Simulation summary

G0W0@r2SCAN predicts that Y2Au6Cd (space group Immm) has a lifetime of electrons at 2 eV by G0W0 of 9.5 fs, an inelastic mean free path of electrons at 2 eV by G0W0 of 3.9 nm, an inelastic mean free path of electrons at 5 eV by G0W0 of 0.8 nm, a lifetime of holes at 2 eV by G0W0 of 8.4 fs and an inelastic mean free path of holes at 2 eV by G0W0 of 4.7 nm.
Experiment gives KAlO2 (Pbca) a volume of 14.35 Å³/atom (diffraction). r2SCAN+rVV10 gives potassium metaaluminate (space group Pna21, no. 33) a volume of 14.3 Å³/atom.
When BN (hexagonal (graphite-like), P63/mmc) is measured, the formation enthalpy is -254 kJ/mol. r2SCAN meta-GGA predicts that boron nitride (space group Amm2, no. 38) has a formation energy of -1.32 eV/atom.
r2SCAN meta-GGA gives a (1 0 2) slab of LuZrCdTl5 (space group Pmmm, no. 47) a work function of 3.97 eV.
When CaO (Fm-3m) is measured, the mean surface energy is 1.37 J/m² (powder, 296 K, surface enthalpy from heat of solution, heat of dissolution). r2SCAN meta-GGA predicts that the (11-24) surface of CaO (space group P63/mmc) has a surface energy of 1.33 J/m2.
r2SCAN+U gives CrRhF6 (space group R-3, no. 148) a density of 4.80 g/cm³ and an energy above competing phases of 15 meV/atom.
phonons alone in r2SCAN, at 300 K gives Sc7Zn2B10 (space group Cmmm, no. 65) (spin-orbit: if heavy) a phonon-limited resistivity at 300 K of 21.79 μΩ cm and a mean free path of electrons at 300 K in r2SCAN, with any correction for spin-orbit coupling of 7.0 nm.
r2SCAN meta-GGA predicts that aluminium diboride (space group P6/mmm, no. 191) has a volume of 8.5 Å³/atom.